DFT results

r2SCAN meta-GGA run on Cs₂NaBiCl₆ (Fm3̄m) finished: lattice parameter along the a axis = 10.869 Å [measured: a = 10.839 Å (cubic double perovskite, single crystal, 300 K, X-ray diffraction)]
DFT-LDA run on LaRh (Cmcm) finished: lattice parameter along the a axis = 3.898 Å, b = 11.103 Å, c lattice constant = 4.059 Å
BEEF-vdW run on B20 PtAl (P213) finished: lattice parameter along the a axis = 4.930 Å [measured: a = 4.855 Å (B20)]
r2SCAN+rVV10 run on CeCu2Si2 (I4/mmm) finished: lattice parameter along the a axis = 4.050 Å, c lattice constant = 9.893 Å [measured: a = 4.103, c = 9.926 Å (ThCr2Si2 type, polycrystal, cast sample, <200 ppm Fe, X-ray Guinier powder)]
PBE0 run on LiBaF3 (Pm-3m) finished: lattice parameter along the a axis = 3.992 Å [measured: a = 3.996 Å (inverse cubic perovskite, X-ray powder diffraction)]
vdW-DF3-opt2 run on ThRh₃ (Pm3̄m) finished: lattice parameter along the a axis = 4.102 Å [measured: a = 4.146 Å (diffraction)]
RPBE run on Lu₅In₃ (P6₃/mcm) finished: lattice parameter along the a axis = 8.975 Å, c lattice constant = 6.481 Å
AM05 run on Ta₄AlC₃ MAX phase finished: lattice parameter along the a axis = 3.103 Å, c lattice constant = 24.088 Å [measured: a = 3.087, c = 23.7 Å (β (413 MAX phase))]
MS2 run on smithsonite (ZnCO₃) finished: lattice parameter along the a axis = 4.643 Å, c lattice constant = 14.938 Å [measured: a = 4.653 Å (smithsonite)]
rev-vdW-DF2 run on Ir finished: lattice parameter along the a axis = 3.855 Å [measured: a = 3.839 Å (fcc, synthetic)]
r2SCANh run on otavite (CdCO3) (R-3c) finished: lattice parameter along the a axis = 4.929 Å, c lattice constant = 16.287 Å [measured: a = 4.96, c = 16.33 Å (G0_1 type)]
optB88-vdW run on Pb₂O₃ (P2₁/c) finished: lattice parameter along the a axis = 7.648 Å, b = 5.745 Å, c lattice constant = 7.889 Å, angle β between lattice vectors a and c = 112.88 °
AM05 run on Pd₂ZrGa (Fm3̄m) finished: lattice parameter along the a axis = 6.364 Å [measured: a = 6.375 Å (polycrystal, powder XRD)]
r2SCAN-L run on orthorhombic GeS (Pnma) finished: lattice parameter along the a axis = 10.920 Å, b = 3.592 Å, c lattice constant = 4.564 Å [measured: a = 10.47, b = 3.641, c = 4.297 Å (diffraction, on the paper's own axes)]
LAK run on rocksalt LuN finished: lattice parameter along the a axis = 4.787 Å [measured: a = 4.76 Å]
LAK run on Tl₂CdSnSe₄ (I4̄2m) finished: lattice parameter along the a axis = 8.405 Å, c lattice constant = 7.093 Å [measured: a = 8.049, c = 6.857 Å (polycrystal, powder X-ray diffraction)]